Calculated properties

- zinc-blende AlP (space group F-43m), +1% biaxial strain in the (001) plane: PBEsol shear modulus (Hill average) 45.90 GPa, Young's modulus (Hill average) 116.4 GPa, energy relative to the unstrained cell 1.564 meV/atom, mean in-plane stress, positive in tension 1.222 GPa, Poisson's ratio (Hill average) 0.268
- InAlSb2 (space group P3m1): WC volume 31.8 Å³ per atom
- AlSb: MACE-MPA-0 (machine-learned potential) volume 29.9 Å³ per atom [experiment: volume = 28.86 Å³/atom (diffraction)]
- GaP: LAK mean electron mass 0.32 electron masses [experiment: electron mass = 0.35 m_e (zincblende, X minimum)]